Formula  Symmetry  Functional  B_0 [GPa]  expt.
ordered Ba0.5Sr0.5Mg2  Imm2  GGA-PBEsol  23  -
CdY3N  Pm-3m  HSEsol  92  -
Cd2HgZnTeSe2S  Pm  SevenNet-l3i5 (machine-learned potential)  45  -
Cs2AgRhCl6  P-3m1  GGA-PBEsol  10  -
In2TiF6  C2/m  GGA-PBEsol  16  -
PtNiAl2  Cm  MACE-MPA-0 (machine-learned potential)  162  -
oP10-CrB4  -  GGA-PBEsol  285  bulk modulus = 232 GPa
MgScSi2  P4/mmm  HSE  84  -
Ca2Ga4Se7S  Pm  GGA-PBEsol  38  -
V4FeW3  Im-3m  HSE  264  -
TaNi2Pb  Fm-3m  LDA  199  -
Sn6Se5Te  C2/m  GGA-PBEsol  54  -